{"formula": "SrAuAs", "sg": "P6̄m2", "xc": "r2SCAN+rVV10", "atomic volume [Å3/atom]": 24}
{"formula": "C₃H₅F₅N₂Ti", "sg": "P1̄", "xc": "r2SCAN+rVV10", "atomic volume [Å3/atom]": 10}
{"formula": "Ti₃Ru₄Al", "sg": "R3̄m", "xc": "r²SCAN", "atomic volume [Å3/atom]": 14}
{"formula": "K2BaGeSe4", "sg": "I-42m", "xc": "r2SCAN+rVV10", "atomic volume [Å3/atom]": 30}
{"formula": "C₄H₅N₃O₅", "sg": "Cmc2₁", "experiment": "volume 9.65 Å³/atom (150 K, diffraction)", "xc": "r2SCAN+rVV10", "atomic volume [Å3/atom]": 9}
{"formula": "MnZrO3", "sg": "R-3", "xc": "r2SCAN+U", "atomic volume [Å3/atom]": 12}
{"formula": "HfNi₄Rh", "sg": "F4̄3m", "xc": "r²SCAN", "atomic volume [Å3/atom]": 12}
{"formula": "La7Pd3", "sg": "P63mc", "xc": "r²SCAN", "atomic volume [Å3/atom]": 31}
{"formula": "Na2AgPmBr6", "sg": "R3", "xc": "r2SCAN+rVV10", "atomic volume [Å3/atom]": 30}
{"formula": "KVO(SO₄)₂", "sg": "P2₁2₁2₁", "experiment": "volume 13.48 Å³/atom (diffraction)", "xc": "r²SCAN", "atomic volume [Å3/atom]": 14}
{"formula": "Y2Mg3Ag2", "sg": "C2/m", "xc": "r²SCAN", "atomic volume [Å3/atom]": 24}
{"formula": "Cs₂RbSr₂Br₇", "sg": "I4/mmm", "xc": "r2SCAN+rVV10", "atomic volume [Å3/atom]": 42}
{"formula": "RbAl(SO4)2", "sg": "C2/m", "xc": "r²SCAN", "atomic volume [Å3/atom]": 14}
{"formula": "BaPd2InSb", "sg": "P4/nmm", "xc": "r²SCAN", "atomic volume [Å3/atom]": 24}
{"formula": "Fr2KCrCl6", "sg": "Fm-3m", "xc": "r2SCAN+U+rVV10", "atomic volume [Å3/atom]": 30}
{"formula": "NiRuIr", "sg": "Imm2", "xc": "r²SCAN", "atomic volume [Å3/atom]": 13}
{"formula": "MoPt₉Sn₂", "sg": "P4/mmm", "xc": "r²SCAN", "atomic volume [Å3/atom]": 16}
{"formula": "CsNa₂BiBr₆", "sg": "R3", "xc": "r2SCAN+rVV10", "atomic volume [Å3/atom]": 34}
{"formula": "EuNb₂V₂O₁₁", "sg": "R3̄m", "xc": "r²SCAN", "atomic volume [Å3/atom]": 15}
{"formula": "CaPd₂Cu₃", "sg": "P6/mmm", "xc": "r²SCAN", "atomic volume [Å3/atom]": 16}
{"formula": "Ti₂MoB₂", "sg": "P4/mbm", "xc": "r²SCAN", "atomic volume [Å3/atom]": 11}
{"formula": "Hf₆Rh₇Ga₁₆", "sg": "Fm3̄m", "xc": "r²SCAN", "atomic volume [Å3/atom]": 16}
{"formula": "KBeAmF6", "sg": "P21/m", "xc": "r²SCAN", "atomic volume [Å3/atom]": 14}
{"formula": "EuAuGe", "sg": "Imm2", "experiment": "volume 22.27 Å³/atom (diffraction)", "xc": "r²SCAN", "atomic volume [Å3/atom]": 22}
{"formula": "Sr₃PdIn₃Ge₂", "sg": "P6̄2m", "xc": "r²SCAN", "atomic volume [Å3/atom]": 26}
{"formula": "CaAg6Cl8", "sg": "P-3", "xc": "r2SCAN+rVV10", "atomic volume [Å3/atom]": 22}
{"formula": "SrZnPoO", "sg": "P6₃mc", "xc": "r²SCAN", "atomic volume [Å3/atom]": 25}
{"formula": "C₃₄H₃₅N₃O₂", "sg": "P1", "xc": "r2SCAN+rVV10", "atomic volume [Å3/atom]": 9}
{"formula": "C₉H₁₈O₅", "sg": "P2₁", "xc": "r2SCAN+rVV10", "atomic volume [Å3/atom]": 7}
{"formula": "Y₁₁Ir₅O₂₈", "sg": "P1", "xc": "r²SCAN", "atomic volume [Å3/atom]": 13}
{"formula": "Sc₆CoNi₅", "sg": "Cmmm", "xc": "r²SCAN", "atomic volume [Å3/atom]": 16}
{"formula": "LaMg₂Cu₂", "sg": "I4/mmm", "xc": "r²SCAN", "atomic volume [Å3/atom]": 21}